Calculated properties

According to HSE, β-TeO3 has a calculated energy gap of 2.92 eV. In experiments on it, the band gap is 3.25 eV (VF3-type rhombohedral (phase I, beta-TeO3), powder).